Simulation summary

According to r2SCAN+U, the (100) surface of β-BiFeO3 (Pnma) has a γ<sub>surf</sub> of 0.84 J/m².
According to DFT-r2SCAN, tetragonal Nb<sub>4</sub>ReAl<sub>3</sub> (I4/mcm, tetragonal) has a formation enthalpy of -0.32 eV atom⁻¹.
According to DFT-r2SCAN, D019 WCo<sub>3</sub> has a volume of 11.5 Å³/atom. In experiments on WCo3 (P63/mmc), the volume is 11.69 Å³/atom (diffraction).
At the DFT-HSE06 level, Na4OBr2 (I4/mmm) shows a theoretical band gap of 3.51 eV.
According to r2SCAN+rVV10, Hf4PbC3 (P63/mmc) has a volume of 15.0 Å³/atom.
At the HSE06 with spin-orbit coupling level, orthorhombic Sb<sub>3</sub>AsS<sub>6</sub> (Pmc2<sub>1</sub>, orthorhombic) shows a theoretical band gap of 1.42 eV.
According to DFT-HSE06, trigonal FeGaTeO<sub>6</sub> (P-31c, trigonal) has a theoretical band gap of 3.51 eV.
According to DFT-r2SCAN, a (10-11) slab of hexagonal CaY<sub>5</sub>In<sub>3</sub> (P6<sub>3</sub>/mcm, hexagonal) has a γ<sub>surf</sub> of 1.06 J/m².